compound	symmetry	case	theory	remark	result	experiment
Li₇Ni	Fm3̄m, No. 225	-	MS-B86bl	-	average volume per atom 16.6 Å^3/atom	-
CoPt₂Sc₃	P4/mmm, No. 123	-	SevenNet-0 (machine-learned potential)	-	stiffness matrix element C44 23.04 GPa; ν_VRH 0.444	-
Ti2Ru3AgAl2	I-4m2	-	DFT (PBEsol)	-	bulk modulus 202 GPa	-
B₂Ga₂Nb₃Ta	Cm, No. 8	-	HISS	-	average volume per atom 14.8 Å^3/atom	-
Hg₄MgSeTe₄	Imm2, No. 44	at 2 gigapascals	r2SCAN meta-GGA	-	unit cell dimension a 4.534 Å; cell length b 4.533 Å; lattice parameter c 31.38 Å; ρ 7.293 g/cm^3; mean distance to the closest neighbouring atom 2.734 Å; minimum first-shell distance around Hg 2.693 Å	-
NbTi₃Zn₂	P4/mmm, No. 123	-	PET-OMat-S (machine-learned potential)	-	bulk modulus 112 GPa	-
Hf2N2Se	P-3m1	-	QSGW	-	calculated minimum vertical band gap 2.904 eV	-
W3Mo	R-3m	-	DFT (PBEsol)	-	average volume per atom 15.6 Å^3/atom	-
KLiO	Cmce, No. 64	-	DFT-LDA	-	average volume per atom 13.6 Å^3/atom	-
MnCuPt8	P4/m	-	r2SCAN meta-GGA	not the ground state	average volume per atom 14.9 Å^3/atom	-
Ti5Ge	Cmmm	on the lattice of Ti5Sn	r²SCAN+SOC	-	density of electronic states g(E) within roughly 0.2 eV on either side of the Fermi level 1.104 states/eV per atom	-
Pt₂SSeTe₂	Pm, No. 6	-	r2SCAN meta-GGA	-	density of electronic states g(E) within roughly 0.2 eV on either side of the Fermi level 0.238 states/eV per atom; directionally averaged bare plasma frequency 2.123 eV; ρ0λ averaged over transport directions 48.30 10⁻¹⁶ Ω m²	-
HgZn4SSe4	R3m	-	PET-OMAD-S (machine-learned potential)	-	lowest q = 0 optical phonon frequency ν_opt (minus sign if imaginary) 23.85 1/cm	-
Be₃Hg₂S₆Zn	P3m1, No. 156	-	sX-LDA	-	calculated minimum vertical band gap 0.979 eV	-
Br₃Cs₄I	Cmmm, No. 65	-	DFT (PBEsol)	-	average volume per atom 48.8 Å^3/atom	-
IrPt2Fe	Pmmm	-	PET-OMat-S (machine-learned potential)	not the ground state	formation energy from the elements -0.06 eV/atom	-
Mo₂PdTi₃	P4/mmm, No. 123	-	DFT (PBEsol)	-	average volume per atom 15.3 Å^3/atom	-
Nb₂Pd	P4/nmm, No. 129	at 2 gigapascals	MS-B86bl	-	calculated band-gap energy 0.00 eV	-
Pb5SSe3Te	I4mm	-0.75% uniaxial strain along [001]	DFT (PBEsol)	-	average volume per atom 28.9 Å^3/atom	-
CuScZnZr	P4mm, No. 99	-	r²SCAN+D3(BJ)	-	magnetic moment per atom 0.28 μB per atom	-
CaSe2	C2/c	-	r²SCAN+D3(BJ)-ATM	-	formation energy from the elements -1.48 eV/atom	-
zinc-blende ZnSe	F-43m	-3% uniaxial strain along [001]	PET-OMat-S (machine-learned potential)	-	average volume per atom 23.4 Å^3/atom	unstrained ZnSe (F-43m): volume = 22.76 Å³/atom (diffraction)
AgAlS2	P3m1	-1% biaxial strain in the (10-10) plane	HSE06 hybrid DFT	-	average volume per atom 18.2 Å^3/atom	unstrained AgAlS2 (P3m1): volume = 18.14 Å³/atom (diffraction)
CdSe₃TeZn₃	P3m1, No. 156	uniaxial strain ∥ [112̄0]: +1.5%, transverse dimensions constant	r2SCAN meta-GGA	without LO-TO splitting	ω_max(Γ) 222 1/cm	-